Calculated properties

Task: estimate the vdW-DF3-opt2 result for Pb2Nb2O3(SeO3)4 [C2/c].
Answer: calculated Eg (direct) 2.67 eV

In the lab, NH6AsO4 (I-42d) shows a volume of 9.53 Å³/atom (diffraction).
Task: estimate the PBE+D3 result for tetragonal ADA (NH6AsO4).
Answer: mean atomic volume 9.4 Å³ per atom